Simulation summary

optB86b-vdW predicts that a bismuth dopant on a tellurium site (Bi(Te)) in ordered GeS0.5Se0.25Te0.25 in Pm (1 of 4 replaced) has a computed width of the largest electronic gap close to E_F of 0.226 eV and a computed E_LUMO − E_HOMO of 0.000 eV.

DFT-PBEsol predicts that the (10-10) surface of AgAl in R-3m (5.9 Å film) has an average DOS within approximately ±0.2 eV of the Fermi level of 0.356 states/eV per atom.

PBE+D3(BJ) predicts that ordered Mo0.5W0.5S2 in Cm has a computed energy gap of 0.8 eV. Experiment gives Mo0.5W0.5S2 (alloy, P63/mmc) a band gap of 1.4 eV (photoluminescence at ambient conditions).

DFT-PBEsol gives a (1 0 0)-oriented CaNiZnP2 surface in I-4m2 (thickness t = 5.8 Å) an average DOS within approximately ±0.2 eV of the Fermi level of 0.448 states/eV per atom.

RPBE predicts that ordered Al0.5In1.5O3 in R3 (remark: doubtful: it includes the strain energy of another functional's geometry) has a mixing enthalpy with respect to R-3c In2O3 and R-3c Al2O3 of 44.75 meV per atom.

DFT (r2SCAN) predicts that a (0 0 1)-oriented PdNiSi2 surface in P21/m (thickness t = 11.7 Å) has an average DOS within approximately ±0.2 eV of the Fermi level of 0.383 states/eV per atom.

optB86b-vdW predicts that a (0 1 0)-oriented ordered Zr0.5Ti0.5N surface in Pmmn (thickness t = 6.7 Å) has an average DOS within approximately ±0.2 eV of the Fermi level of 0.399 states/eV per atom.

DFT (LDA) predicts that ordered In0.5Al0.5P0.5As0.5 in Pmm2 has an incompressibility of 73 GPa.